Simulation summary

rutile SnO2 (No. 136); LDA (remark: without LO-TO splitting); maximum zone-center phonon frequency (no LO-TO splitting): 744 cm^-1 [experiment: highest zone-centre phonon 776 cm⁻¹ (rutile, single crystal, B2g, Raman)]
MnFe3Pt2Co2 (Pmmm); PET-OMat-S (machine-learned potential) (remark: without LO-TO splitting); maximum zone-center phonon frequency (no LO-TO splitting): 252 cm^-1
GaTe, sheet, +6% biaxial strain in its plane; r2SCAN (remark: without LO-TO splitting); maximum zone-center phonon frequency (no LO-TO splitting): 270 cm^-1
rocksalt TiC; GFN1-xTB (tight binding) (remark: without LO-TO splitting); maximum zone-center phonon frequency (no LO-TO splitting): 380 cm^-1
TiNi2Al (Fm-3m); PBE (remark: without LO-TO splitting); maximum zone-center phonon frequency (no LO-TO splitting): 313 cm^-1
CsCl-type ZnAg; PBEsol (remark: without LO-TO splitting); maximum zone-center phonon frequency (no LO-TO splitting): 161 cm^-1
magnesium silver phosphide (MgAgP) (No. 62); PBE (remark: without LO-TO splitting); maximum zone-center phonon frequency (no LO-TO splitting): 303 cm^-1
CuAu-I ordered InGaAs2 (P-4m2), +1.5% uniaxial strain along [110]; PBE+D3(BJ) (remark: without LO-TO splitting); maximum zone-center phonon frequency (no LO-TO splitting): 240 cm^-1
CsInCl2 (Cmcm); PBEsol (remark: without LO-TO splitting); maximum zone-center phonon frequency (no LO-TO splitting): 160 cm^-1
cubic TaC; PBEsol (remark: without LO-TO splitting); maximum zone-center phonon frequency (no LO-TO splitting): 561 cm^-1
strontium iron copper oxide (Sr2FeCuO6) (No. 225); PET-OMat-S (machine-learned potential) (remark: without LO-TO splitting); maximum zone-center phonon frequency (no LO-TO splitting): 517 cm^-1
ordered Hg0.6Zn0.4Se0.4Te0.6 (No. 160); PBE (remark: without LO-TO splitting); maximum zone-center phonon frequency (no LO-TO splitting): 201 cm^-1
TaSiC2 (P63mc); MACE-MPA-0 (machine-learned potential) (remark: without LO-TO splitting); maximum zone-center phonon frequency (no LO-TO splitting): 611 cm^-1
TaV2WO8 (Cmm2); SevenNet-l3i5 (machine-learned potential) (remark: not the ground state; doubtful: it relaxed to a cell whose proportions differ from the given one's by over 8%; without LO-TO splitting); maximum zone-center phonon frequency (no LO-TO splitting): 791 cm^-1
YH2F (P4/mmm); PET-MAD-S 1.6 (machine-learned potential) (remark: without LO-TO splitting); maximum zone-center phonon frequency (no LO-TO splitting): 1383 cm^-1
Zn2RbBO3H2 (No. 155); SevenNet-0 (machine-learned potential) (remark: doubtful: it relaxed to a cell whose proportions differ from the given one's by over 8%; without LO-TO splitting); maximum zone-center phonon frequency (no LO-TO splitting): 1528 cm^-1
indium nitride (InN) (No. 205); PBEsol (remark: without LO-TO splitting); maximum zone-center phonon frequency (no LO-TO splitting): 548 cm^-1 [experiment: InN (F-43m): highest zone-centre phonon 457 cm⁻¹ (film, Raman scattering)]
ZrSi5N8 (Pm); PET-MAD-S 1.6 (machine-learned potential) (remark: without LO-TO splitting); maximum zone-center phonon frequency (no LO-TO splitting): 1132 cm^-1
TaNbC2 (P4/mmm), +0.75% uniaxial strain along [110]; PET-OMat-S (machine-learned potential) (remark: without LO-TO splitting); maximum zone-center phonon frequency (no LO-TO splitting): 573 cm^-1
ordered Sn0.5GeSi1.5N4 (No. 5); PET-OMat-S (machine-learned potential) (remark: without LO-TO splitting); maximum zone-center phonon frequency (no LO-TO splitting): 922 cm^-1
Hf3Zr4Pb intermetallic (No. 25); MACE-MPA-0 (machine-learned potential) (remark: without LO-TO splitting); maximum zone-center phonon frequency (no LO-TO splitting): 126 cm^-1
Pb3SSe2 (No. 164); LDA (remark: without LO-TO splitting); maximum zone-center phonon frequency (no LO-TO splitting): 206 cm^-1
ordered In0.5Al0.5N (No. 31), at 6 GPa; MACE-MPA-0 (machine-learned potential) (remark: without LO-TO splitting); maximum zone-center phonon frequency (no LO-TO splitting): 744 cm^-1
ZnAl2Se4 (I-4); r2SCAN (remark: without LO-TO splitting); maximum zone-center phonon frequency (no LO-TO splitting): 378 cm^-1
ordered In0.5Ga0.5Se (No. 186); PET-OMAD-S+D3(BJ) (machine-learned potential) (remark: without LO-TO splitting); maximum zone-center phonon frequency (no LO-TO splitting): 270 cm^-1
SnSSe, sheet, -0.8% biaxial strain in its plane; PET-MAD-S 1.6 (machine-learned potential) (remark: without LO-TO splitting); maximum zone-center phonon frequency (no LO-TO splitting): 338 cm^-1
TaLuS2 (P-6m2); PET-OMAD-S (machine-learned potential) (remark: without LO-TO splitting); maximum zone-center phonon frequency (no LO-TO splitting): 395 cm^-1
matlockite-type SrFCl; PBE (remark: without LO-TO splitting); maximum zone-center phonon frequency (no LO-TO splitting): 296 cm^-1
tantalum niobium nitride (Ta2NbN3) (No. 26); PET-OMat-S (machine-learned potential) (remark: without LO-TO splitting); maximum zone-center phonon frequency (no LO-TO splitting): 666 cm^-1
HfZrO4 (Cmmm); PBEsol (remark: without LO-TO splitting); maximum zone-center phonon frequency (no LO-TO splitting): 784 cm^-1
potassium lithium vanadium sulfide (K2LiVS4) (No. 70); PET-OMat-S (machine-learned potential) (remark: without LO-TO splitting); maximum zone-center phonon frequency (no LO-TO splitting): 505 cm^-1
lutetium titanium aluminum oxide (LuTiAl2O6) (No. 123); SevenNet-0 (machine-learned potential) (remark: without LO-TO splitting); maximum zone-center phonon frequency (no LO-TO splitting): 914 cm^-1